Calculated properties

We ran r²SCANh on HfSiTe4 [Cmc2_1] and found that its calculated band gap is 0.8 eV.
We ran BLYP on a (001) film of TaB (about 8 Å thick, with Mo for the outermost Ta) and found that its work function is 3.8 eV.
When a nanosheet of tungsten diselenide is calculated with r2SCAN, the electron affinity is 3.5 eV.
We ran PBEsol on tetragonal lanthanum vanadate [I4_1/amd] and found that its calculated band gap is 3.0 eV. Measurements on LaVO4 (P21/c) find an optical gap of 3.4 eV (roughly, from a Tauc plot that assumes an indirect gap, at room temperature, by diffuse reflectance, on a polycrystal).
When 3R-tungsten disulphide [R3m] is calculated with HSE06@PBE, the calculated band gap is 1.4 eV. In experiments on it, the optical gap is 2.07 eV (3R).
We ran r2SCAN on the (0 0 1) surface plane of Ti3CN2 [I4/mmm] (slab thickness = 19.1 Å) and found that its work function is 2.9 eV.
When Cu substituting for Mg (site 1 of 2) in MgS [P63mc] (1 in 16) is calculated with B3LYP, the calculated widest gap near the Fermi level is 3.356 eV, the calculated gap between filled and empty levels is 0.000 eV, the net spin moment of the cell is 1 μB and the largest spin moment on one atom is 0.392 μB.
We ran EAM (force field) on NiCu4 [R-3m] and found that its bulk modulus is 145 GPa.
When the (1 1 0) surface plane of gallium(III) arsenide (slab thickness = 10.0 Å) is calculated with HSE06@PBE, the calculated smallest direct gap is 1.696 eV. Measurements on bulk GaAs (sphalerite, F-43m) find a band gap of 1.43 eV (at Γ).
We ran r2SCAN on the (0001) surface plane of GaInO3 [R-3] (slab thickness = 18.8 Å) and found that its ionization potential is 6.3 eV.
When the (001) surface of Cr [Im-3m] (4.2 Å film) is calculated with r2SCAN (remark: doubtful), the net magnetic moment is 1.5 μB per atom.
We ran MS2 on LiLa4AuO8 [Cmmm] and found that its calculated widest gap near the Fermi level is 2.196 eV and its calculated gap between filled and empty levels is 2.196 eV.
We ran PET-OMat-S (machine-learned potential) on ZrSi7C8 [P3m1] and found that its formation energy is -0.1 eV per atom.
We ran r2SCAN on the (11-20) surface plane of ordered Ge0.75Si0.25 [P3m1] (8.0 Å layer with hydrogen surface passivation) and found that its electron affinity is 3.2 eV.
When L10 PdAu [P4/mmm] is calculated with r2SCAN, the mean Fermi velocity is 5.838 10⁵ m/s.
We ran r²SCAN+D3(BJ) on P substituting for Si (site 1 of 4) in SnSi2C3 [Cm] (1 in 8) and found that its calculated widest gap near the Fermi level is 1.046 eV and its calculated gap between filled and empty levels is 0.000 eV.
When Ge substituting for Sb in LaCuSbO [P4/nmm] (25% Ge) is calculated with PBE (remark: doubtful: the average over energy may be far from the value at the Fermi level itself, and can even change the other way), the density of states within about 0.4 eV of the Fermi level is 0.355 states/eV per atom.
When the (10-10) surface of WN [P63mc] (10.0 Å film) is calculated with PBEsol, the density of states within about 0.4 eV of the Fermi level is 0.597 states/eV per atom.
When Bi2Sb4Se2Te7 [P1] is calculated with PBEsol, the lattice constant a is 4.242 Å, the lattice constant b is 10.31 Å and the lattice constant c is 11.25 Å.
We ran r2SCAN on the (11-20) surface plane of Si3Ge2Sn [P3m1] (6.0 Å layer with hydrogen surface passivation) and found that its calculated smallest direct gap is 1.708 eV.
We ran HSEsol on a phosphorus atom occupying an oxygen lattice site (PO) in titania [P3_121] (site fraction 1/18) and found that its calculated widest gap near the Fermi level is 2.031 eV, its calculated gap between filled and empty levels is 2.031 eV, its net spin moment of the cell is 1 μB and its largest spin moment on one atom is 0.405 μB. Experimentally, undoped TiO2 (phase not stated) has a band gap of 3.2 eV.
We ran rSCAN on a neutral S vacancy (site 3 of 3) in La3AgGeS7 [P63] (24-atom cell, from the pure elements) (remark: doubtful: it includes the strain energy of another functional's geometry) and found that its formation energy is 2.0 eV.
We ran PBE on the (0 1 0) surface plane of Li2PdO2 [Immm] (slab thickness = 7.6 Å) and found that its ionization potential is 4.1 eV.
When a neutral tungsten-site vacancy (VW) in WTiO4 [P-42_1m] (24 atoms per supercell, pure elements as reference) is calculated with PBEsol, the formation energy is 1.2 eV.